Calculated properties

RuNi2Si6 (P-3m1), +2.4% biaxial strain in the (0001) plane, other dimensions held
functional: LDA
average DOS within approximately ±0.2 eV of the Fermi level: 0.285 states/eV per atom

NiI2 (C2/m), -0.8% uniaxial strain along [100]
functional: rVV10
d_max from I to its first coordination shell: 2.773 angstrom
average transverse strain: 0.225 %

orthorhombic magnesium silicon nitride (Pna21, #33), uniaxial strain ε = +2.4% along [010]
functional: PBEsol
E(ε) − E(0): 3.846 meV/atom
applied uniaxial stress (σ > 0 for tension): 4.787 GPa

KPb2Br5 (I4/mcm)
functional: PBEsol
elastic Debye temperature θD: 143.9 K

monoclinic Zr2TaNbSi4 (P2/m, #10), -1% (100) biaxial strain
functional: optB88-vdW
average DOS within approximately ±0.2 eV of the Fermi level: 0.582 states/eV per atom

trigonal GaIn2N3 (P3m1, #156)
functional: PET-MAD-S 1.6 (machine-learned potential)
bulk elastic modulus: 151 GPa

tetragonal AgYTe2 (P4/mmm, #123), at a pressure of 1 GPa
functional: PBE
average volume per atom: 28.5 Å3/atom

trigonal CaMg2Bi2 (P-3m1, #164)
functional: HSE03
calculated lowest direct bandgap: 0.987 eV

tetragonal barium titanate (P4mm, #99), +1% (001) biaxial strain
functional: CHGNet 0.3.0+D3(BJ) (machine-learned potential)
average volume per atom: 13.2 Å3/atom
expt.: unstrained BaTiO3 (P4mm): volume = 12.86 Å³/atom (diffraction)

LaYAl2O6 (I-42m), -0.8% uniaxial strain along [100]
functional: PBEsol
reciprocal of the direction-averaged inverse hole effective mass: 1.039 m0
E(ε) − E(0): 0.647 meV/atom
applied uniaxial stress (σ > 0 for tension): -2.508 GPa

2H-WS2 (P63/mmc)
functional: LDA
G_VRH: 56.28 GPa
E_VRH: 134.6 GPa
C11: 267.3 GPa
C12: 58.17 GPa
C13: 15.82 GPa
expt.: WS2 (P63/mmc): Young's modulus = 302.4 GPa (monolayer)

InBN2 (P3m1)
functional: PBE
reciprocal of the direction-averaged inverse hole effective mass: 0.348 m0